DFT results

formula, space group, case, method, remark, result, experiment
ordered Cd₀.₅Zn₀.₅S, "P4̄m2, tetragonal", (001) in-plane biaxial strain of +2.4%, PET-OMAD-S+D3(BJ) (machine-learned potential), without LO-TO splitting, maximum zone-center phonon frequency (no LO-TO splitting) 304 cm^-1, -
hexagonal Li₃P, "P6₃/mmc, hexagonal", (112̄0) in-plane biaxial strain of +1%, DFT-LDA, -, direction-averaged hole mass mh (harmonic mean) 0.616 m₀, -
wurtzite ZnO, -, under 12 GPa, DFT (PBEsol), -, arithmetic mean of the Voigt and Reuss shear moduli 28.48 GPa; modulus of elasticity (Hill average) 81.54 GPa; elastic constant C11 238.0 GPa; elastic constant C12 185.2 GPa; elastic constant C13 172.3 GPa, "ZnO (P63mc) at ambient pressure: shear modulus 45.5 GPa (single crystal, 298 K), Young's modulus 123 GPa, C11 210 GPa (single crystal), C12 121.1 GPa (single crystal, 300 K); ZnO (hexagonal, P63mc) at ambient pressure: C13 106.1 GPa"
rhombohedral Al₄C₃, -, (0001) in-plane biaxial strain of -0.5%, DFT (PBEsol), -, εzz (z normal to the (0001) plane) 0.149 %, -